Calculated properties

Q: What does PBE give for t-hafnium dioxide?
A: The formation energy is -3.41 eV per atom.
In experiments on HfO2 (phase not stated), the formation enthalpy is -1136 kJ/mol, or -3.925 eV/atom.

Task: estimate the PBE result for the neutral point defect V_Al (next to 2 As, 1 P and 1 Sb) in GaAl3PSbAs2 (space group Amm2, No. 38) (supercell of 32 atoms).
Answer: mean outward shift of the defect site's first shell of neighbours -0.237 Å and largest shift of a host atom 0.755 Å

Task: estimate the r2SCAN result for Na2LiRh3O6 (010) (space group C2/m, No. 12) (t_film = 14.1 Å).
Answer: mean distance to the nearest neighbour 2.079 Å, distance between the film's outermost nuclei 12.62 Å and shortest distance between two atoms 1.971 Å

Q: What does r2SCAN give for the neutral point defect Mn_Mg in MgMnO2 (space group C2/m, No. 12) (supercell of 32 atoms)?
A: The calculated widest gap near the Fermi level is 2.071 eV and the calculated gap between filled and empty levels is 2.071 eV.

Task: estimate the r2SCAN result for the neutral point defect V_N (site 2 of 5) in Ga6N5P (space group Cm, No. 8) (supercell of 24 atoms).
Answer: mean outward shift of the defect site's first shell of neighbours -0.085 Å and largest shift of a host atom 0.404 Å

Task: estimate the PBE+D3(BJ) result for a sheet of MoSSe (space group Pm) (2 layers).
Answer: calculated band gap 0.92 eV
When MoSSe (P3m1) is measured, the optical gap is 1.78 eV (film, 1 layer, 0 K, photoluminescence of the neutral exciton).

Task: estimate the PBE result for PdNiSi2 (010) (space group P21/m, No. 11) (t_film = 6.8 Å) (remark: doubtful: it includes the strain energy of another functional's geometry).
Answer: surface energy 1.58 J/m²

Task: estimate the PBE result for TaNbN2 (space group Pc, No. 7).
Answer: density 11.46 g/cm³, mean distance to the nearest neighbour 2.220 Å, lattice constant a 4.120 Å, lattice constant b 4.120 Å, lattice constant c 5.552 Å and β of the conventional cell 111.8 °

Task: estimate the PBEsol result for a (100) film of InGaO3 (about 13 Å thick (on the ordered crystal's own axes), with Gd for the outermost In).
Answer: largest spin moment on one atom 6.737 μB

Task: estimate the r2SCAN result for the point defect N_C (next to 2 Si and 2 Sn) in Sn4Si4C5Ge3 (space group Pm, No. 6) (1 of 10 replaced).
Answer: substitution energy -0.59 eV

Task: estimate the PBEsol result for the point defect B_C (site 1 of 4) in GeSi2C2Sn (space group P3m1, No. 156) (1 of 12 replaced).
Answer: density of states within about 0.4 eV of the Fermi level 0.101 states/eV per atom

Task: estimate the PBEsol result for the point defect C_N in ScGa2AlN4 (space group P-42m, No. 111) (12.5% C substitution).
Answer: net spin moment of the cell 1 μB and largest spin moment on one atom 0.346 μB

Q: What does PET-OMat-S (machine-learned potential) give for Sn3Si7C2 (space group Cm, No. 8)?
A: The shear modulus (Hill average) is 24.37 GPa, the Young's modulus (Hill average) is 65.51 GPa, the highest zone-centre vibration of the computed cell is 766.3 cm⁻¹, the Poisson's ratio (Hill average) is 0.344, the longitudinal speed of sound in a polycrystal is 4.903 km/s and the transverse speed of sound in a polycrystal is 2.389 km/s.

Task: estimate the HSE06@PBE result for a 2D slab of 2H-molybdenum(IV) telluride (space group P63/mmc, No. 194) (2-layer stack).
Answer: calculated band gap 1.31 eV
When MoTe2 (P63/mmc) is measured, the optical gap is 1.07 eV (film, 2 layers, room-temperature photoluminescence).

Task: estimate the PBE result for P substituting for N (next to 3 Ta and 3 W) in TaW2CN2 (space group Cm) (25% P).
Answer: density of states within about 0.4 eV of the Fermi level 0.282 states/eV per atom

Q: What does LDA give for a neutral Hf vacancy (site 3 of 5) in GeHf5N8 (space group Pm) (28-atom cell, from the pure elements) (remark: doubtful: it includes the strain energy of another functional's geometry)?
A: The formation energy is 9.84 eV.

Q: What does PET-OMat-S (machine-learned potential) give for Mg6Sb3As (space group R-3m, No. 166)?
A: The shear modulus (Hill average) is 21.45 GPa, the Young's modulus (Hill average) is 54.47 GPa, the highest zone-centre vibration of the computed cell is 302.3 cm⁻¹, the Poisson's ratio (Hill average) is 0.270, the longitudinal speed of sound in a polycrystal is 4.436 km/s and the transverse speed of sound in a polycrystal is 2.492 km/s.

Task: estimate the rev-vdW-DF2 result for Li4Mg4AsP3 (space group P-43m, No. 215).
Answer: mean electron effective mass 0.30 electron masses

Task: estimate the r2SCAN result for the neutral point defect Si_i in LaRhSi3 (space group I4mm, No. 107) (supercell of 25 atoms).
Answer: largest shift of a host atom 1.051 Å

Q: What does PBEsol give for a neutral C interstitial in TiCrC2 (space group R-3m) (28-atom cell)?
A: The largest shift of a host atom is 0.508 Å.

Task: estimate the r²SCAN+rVV10 result for a 2D slab of PbZnO2 (space group P4mm, No. 99) (2-layer stack).
Answer: mean electron effective mass 0.39 electron masses

Task: estimate the SevenNet-l3i5 (machine-learned potential) result for Ga4SnO8 (space group C2/m, No. 12).
Answer: bulk modulus 142 GPa

Task: estimate the PBE+D3 result for InGaAl4N6 (space group Cm, No. 8) (remark: doubtful).
Answer: hole mass (harmonic mean over directions) 1.287 m_e

Task: estimate the PBE0@PBE result for SrZnPF (space group P4/nmm, No. 129).
Answer: calculated band gap 2.41 eV

Q: What does PBE give for the (10-10) surface of TiSiC2 (space group P63mc) (14.0 Å film)?
A: The calculated smallest direct gap is 0.527 eV.

Task: estimate the PBEsol result for IrCoNiSi6 (100) (space group Imm2, No. 44) (t_film = 7.6 Å).
Answer: work function 5.02 eV

Q: What does revPBE give for B33 ZrNi (001) (space group Cmcm, No. 63) (t_film = 12.2 Å)?
A: The density of states within about 0.2 eV of the Fermi level is 0.827 states/eV per atom.

Task: estimate the PBE result for 3C-elemental silver (111) (t_film = 4.8 Å).
Answer: density of states within about 0.2 eV of the Fermi level 0.305 states/eV per atom

Q: What does PBE give for a 2D slab of MoReS4 (space group Pmmn, No. 59) (4-layer stack)?
A: The density of states within about 0.2 eV of the Fermi level is 0.459 states/eV per atom.

Task: estimate the PBE result for D022 NbPd3 (100) (t_film = 7.8 Å) (remark: doubtful: it includes the strain energy of another functional's geometry).
Answer: surface energy 2.01 J/m²

Task: estimate the PBEsol result for the (001) surface of LiNbO3 (space group C2/c) (4.9 Å film).
Answer: surface energy 1.64 J/m²

Q: What does PET-OMAD-S (machine-learned potential) give for TiMoN2 (space group P-6m2, No. 187) (remark: without LO-TO splitting)?
A: The highest zone-center phonon frequency is 605 cm⁻¹.